First-principles data

compound  space group  case  theory  remark  highest optical phonon frequency at Γ [cm-1]  observed
monoclinic ordered In₂S₂.₅Te₀.₅  C2/m, #12  -  MACE-MPA-0 (machine-learned potential)  without LO-TO splitting  294  -
tetragonal CaZnGa₃ intermetallic  I4̄m2, #119  -  HSE12  without LO-TO splitting  249  -
tetragonal HfAu₄ intermetallic  I4/m, #87  +0.5% uniaxial strain along [001]  DFT (r2SCAN)  without LO-TO splitting  137  -
orthorhombic Ag₂B (silver boride)  Pnnm, #58  -  DFT (PBEsol)  doubtful: it relaxed to a cell whose proportions differ from the given one's by over 8%; without LO-TO splitting  470  -
orthorhombic LaAlTa₂O₈ (lanthanum aluminum tantalum oxide)  Cmmm, #65  -  DFT (PBEsol)  without LO-TO splitting  808  -
MgZn4SSe4  R3m  -  PET-OMAD-S (machine-learned potential)  without LO-TO splitting  337  -
tetragonal PbGeTe₄  I422, #97  +1% biaxial strain in the (001) plane  DFT (PBEsol)  without LO-TO splitting  164  -
In5AlP3As3  P3m1  -  PET-OMat-S (machine-learned potential)  without LO-TO splitting  345  -
tetragonal NbVAu₂ intermetallic  P4/mmm, #123  -  DFT (PBEsol)  without LO-TO splitting  210  -
KNaAu2Se2  Amm2  -  r2SCAN+D3(BJ)  without LO-TO splitting  236  -
zinc-blende beryllium sulfide  -  -3% biaxial strain in the (001) plane  DFT (PBEsol)  without LO-TO splitting  608  -
TlSbBr6  C2/m  -  DFT (PBEsol)  without LO-TO splitting  228  -
cubic Sc₃Zr intermetallic  Pm3̄m, #221  -  DFT (PBEsol)  without LO-TO splitting  207  -
Sc2GeS  P63/mmc  -  hybrid DFT (HSE06)  without LO-TO splitting  319  -
Y4Rh4PbSi3  I4mm  -  hybrid DFT (HSE06)  without LO-TO splitting  328  -
tetragonal FeIr₄Ge₃ (iron iridium germanide)  P4/mmm, #123  -  DFT (PBEsol)  without LO-TO splitting  222  -
Ti4ZrC4  I4/m  -  DFT (PBEsol)  without LO-TO splitting  643  -
Cs2K2Mg4Bi3Sb  I4mm  -  PET-OMat-S (machine-learned potential)  without LO-TO splitting  242  -
orthorhombic Sc₂NiZn intermetallic  Amm2, #38  -  DFT (PBEsol)  without LO-TO splitting  261  -
orthorhombic TiTa₃ intermetallic  Immm, #71  at 8 GPa  hybrid DFT (HSE06)  without LO-TO splitting  241  -
tetragonal VMo₂W₃ intermetallic  P4/mmm, #123  on the lattice of VNb2W3  DFT (r2SCAN)  without LO-TO splitting  304  -
tetragonal BAl₄As₄Sb  I4̄m2, #119  -  DFT (r2SCAN)  without LO-TO splitting  562  -
hexagonal NaGaGe (sodium gallium germanide)  P6₃/mmc, #194  -  SevenNet-0+D3(BJ) (machine-learned potential)  doubtful: it relaxed to a cell whose proportions differ from the given one's by over 8%; without LO-TO splitting  203  -
SiGe  Fmmm  -  DFT (PBEsol)  without LO-TO splitting  482  Si0.5Ge0.5 (diamond-type random alloy, Fd-3m): highest zone-centre phonon 490 cm⁻¹ (film, 300 K, Raman scattering)
gray As  R-3m  -3% uniaxial strain along [11-20], other dimensions held  HSE06+D3(BJ)  without LO-TO splitting  263  unstrained As (A7, R-3m): highest zone-centre phonon 257 cm⁻¹ (A1g mode, approximate, Raman spectroscopy)
trigonal MgCa₂F₆ (magnesium calcium fluoride)  P3̄1m, #162  -  PET-MAD-S 1.6+D3(BJ) (machine-learned potential)  without LO-TO splitting  450  -
CdI2-type vanadium ditelluride  -  +2.25% shear strain between [1-100] and [11-20]  r2SCAN+D3(BJ)  without LO-TO splitting  266  -
CdY2ScC  P4/mmm  -  PET-MAD-S 1.6 (machine-learned potential)  without LO-TO splitting  441  -
cubic rubidium selenide  -  -  DFT (PBEsol)  without LO-TO splitting  100  -
cubic VMo intermetallic  Fd3̄m, #227  -  PET-OMAD-S (machine-learned potential)  without LO-TO splitting  300  -
rhombohedral Cd₂Hg₃STe₄  R3m, #160  -  PET-MAD-S 1.6+D3(BJ) (machine-learned potential)  without LO-TO splitting  263  -
orthorhombic ordered InP₀.₇₅Sb₀.₂₅  Amm2, #38  +1.5% biaxial strain in the (100) plane, other dimensions held  SOGGA  without LO-TO splitting  296  -